Calculated properties

At the revPBE level, Pb2TiSnO6 [Pmm2] (+0.5% biaxial strain in the (001) plane) shows a calculated minimum direct band gap of 1.932 eV. At the WC level, Fe₃RuW₂ [No. 40] shows an electronic density of states near the Fermi level (within about 0.4 eV) of 1.167 states/eV per atom, a spin polarization near the Fermi level of 6.02 % and a highest spin moment of any atom of 1.119 μ_B. According to SCAN, Y2ScAlO6 [P4/mmm] (on the lattice of La2ScAlO6) has a m_e* of 0.54 m₀. According to r2SCAN, Zn₂FeMg₂O₅ [No. 12] has a highest spin moment of any atom of 3.610 μ_B. At the rev-vdW-DF2 level, ReMoTe₄ [No. 187] (under 6 GPa pressure) shows an electronic density of states near the Fermi level (within about 0.2 eV) of 0.609 states/eV per atom. At the SevenNet-l3i5 (machine-learned potential) level, GaAlIn₂N₄ [No. 156] shows an average volume per atom of 13.6 Å³ per atom. At the PBE+D3(BJ) level, Mo2S3Te [Imm2] (-0.8% uniaxial strain along [100]) (remark: doubtful: the gap is so narrow that the bands may be inverted) shows an orientationally averaged effective hole mass (harmonic average) of 1.880 m₀. In the lab, CuCr2O4 (tetragonal, I41/amd) shows a formation enthalpy of -1293.3 kJ/mol, or -1.9149 eV/atom (298 K). At the PBEsol level, copper chromite [No. 227] shows a heat of formation of -1.63 eV/atom. According to LDA, Al₂CoRh [No. 225] has a heat of formation of -0.88 eV/atom. According to PBEsol, VMn2Sn [Ama2] (remark: doubtful) has a net spin moment of 0.74 μB per atom. According to r²SCAN+rVV10, NbBiC₂ [No. 156] has an electronic density of states near the Fermi level (within about 0.2 eV) of 0.405 states/eV per atom. At the HSE06 level, a two-dimensional crystal of cadmium chloride shows a calculated E_g of 5.05 eV. At the PET-OMAD-S (machine-learned potential) level, Ba2ZrSnO6 [Fm-3m] (+0.75% uniaxial strain along [111]) shows an elastic strain energy of 0.533 meV per atom and a tension-positive uniaxial stress of 1.585 GPa. Measurements on InN (P63mc) find a volume of 15.39 Å³/atom (diffraction). At the GFN1-xTB (tight binding) level, B1 indium nitride shows an average volume per atom of 14.3 Å³ per atom. According to PBEsol, Mg₂PCl [No. 187] has a heat of formation of -0.96 eV/atom. According to LDA, hafnium nitride [No. 225] (same cell size and shape as TiN) (remark: without LO-TO splitting) has a highest Γ-point phonon frequency of 732 cm-1.